{"compound": "Sb4Se3Te3", "system": "substitutional S on the Se site (6-fold site) in a sheet, 1 in 6", "method": "PBE0@PBE", "E_vac − E_CBM [eV]": 4.14}
{"compound": "BiLiO3", "space_group": "R-3", "system": "neutral Li self-interstitial, 40-atom cell", "method": "rev-vdW-DF2", "calculated widest gap in the density of states around E_F [eV]": 1.261, "calculated HOMO-LUMO gap [eV]": 0.000, "experiment": "undoped BiLiO3 (Pccn): band gap 1.63 eV"}
{"compound": "Ni3Pd2(110) surface", "space_group": "I4/mmm", "system": "7.6 Å film", "method": "SevenNet-l3i5 (machine-learned potential)", "surface energy [J/m²]": 1.72}
{"compound": "monoclinic GaAlO3", "method": "MACE-MPA-0+D3(BJ) (machine-learned potential)", "average volume per atom [Å³/atom]": 10.2}
{"compound": "V2CO(11-20) surface", "space_group": "R-3m", "system": "7.3 Å film", "method": "DFT (PBE)", "density of states within about 0.2 eV of the Fermi energy [states/eV per atom]": 0.840}
{"compound": "In4AuIr(11-20) surface", "space_group": "R-3m", "system": "9.2 Å film", "method": "DFT (PBE)", "surface energy [J/m²]": 0.74}
{"compound": "HPbOCl", "space_group": "Pnma", "method": "DFT-LDA", "calculated widest gap in the density of states around E_F [eV]": 3.064, "calculated HOMO-LUMO gap [eV]": 3.064}
{"compound": "Sn4S5TeSe2", "space_group": "Cm", "method": "DFT (PBE)", "average volume per atom [Å³/atom]": 26.7}
{"compound": "beta-LiAsSe2(010) surface", "system": "8.1 Å film", "method": "PET-OMAD-S (machine-learned potential)", "surface energy [J/m²]": 0.25}
{"compound": "MnPt", "space_group": "P4/mmm", "system": "substitutional vanadium on the Mn site, 1 in 16", "method": "DFT (PBEsol)", "density of states within about 0.4 eV of the Fermi energy [states/eV per atom]": 0.635, "spin polarisation of the electronic states near the Fermi level [%]": -5.44, "total spin moment m_s of the cell [μB]": 3.279, "largest local spin magnetic moment μ_spin [μB]": 3.464}
{"compound": "Pb3SSe2(001) surface", "space_group": "Immm", "system": "12.8 Å film", "method": "DFT (r2SCAN)", "calculated E_g^dir [eV]": 1.232}
{"compound": "Zr7HfN8", "space_group": "C2/m", "method": "DFT (PBE)", "density of states within about 0.4 eV of the Fermi energy [states/eV per atom]": 0.350}
{"compound": "AlTi(010) surface", "space_group": "C2/m", "system": "7.3 Å film", "method": "DFT (r2SCAN)", "calculated band gap [eV]": 0.00, "experiment": "bulk AlTi (P4/mmm): band gap 0 eV (metallic, no gap)"}
{"compound": "HfRh3", "space_group": "Pm-3m", "system": "neutral Hf vacancy, 32-atom cell, Rh-rich", "method": "TPSS", "remark": "doubtful: it includes the strain energy of another functional's geometry", "formation enthalpy [eV]": 3.39}
{"compound": "CdAs(010) surface", "space_group": "Pbca", "system": "7.8 Å film", "method": "hybrid DFT (HSE06)", "calculated band gap [eV]": 1.29}
{"compound": "rutile-type ZnF2", "method": "DFT (PBEsol)", "calculated band gap [eV]": 3.45, "experiment": "band gap 7.0 eV"}
{"compound": "GaIn2As3(100) surface", "space_group": "Imm2", "system": "8.5 Å film", "method": "DFT-LDA", "calculated band gap [eV]": 0.76}
{"compound": "CaHfIrZn", "space_group": "F-43m", "system": "(110) surface, 9.4 Å film", "method": "DFT (PBE)", "calculated band gap [eV]": 0.00}
{"compound": "K2TiF6", "space_group": "P-3m1", "method": "GW (G0W0 from PBEsol)", "calculated band gap [eV]": 8.78}
{"compound": "Ge2SiN4", "space_group": "Imma", "system": "Al substituting for Ge (6-fold site), 1 in 8", "method": "DFT (PBEsol)", "remark": "doubtful", "substitution energy E_sub [eV]": -1.29}
{"compound": "Ga5P4As(11-20) surface", "space_group": "R3m", "system": "7.8 Å film", "method": "DFT (PBEsol)", "calculated band gap [eV]": 1.06, "experiment": "bulk GaP0.8As0.2 (alloy, F-43m): band gap 2.06 eV (polycrystal, indirect, photovoltaic and luminescence)"}
{"compound": "InCu2La2(101) surface", "space_group": "P4/mbm", "system": "3.5 Å film", "method": "DFT (PBE)", "surface energy [J/m²]": 0.97}
{"compound": "rutile TiO2(100) surface", "space_group": "P42/mnm", "system": "11.5 Å film", "method": "DFT-LDA", "ionization potential [eV]": 7.93, "experiment": "TiO2 (P42/mnm): ionisation energy 8.2 eV ((110) face)"}
{"compound": "AlSc2(10-10) surface", "space_group": "P63/mmc", "system": "4.2 Å film", "method": "DFT (r2SCAN)", "surface energy [J/m²]": 1.55}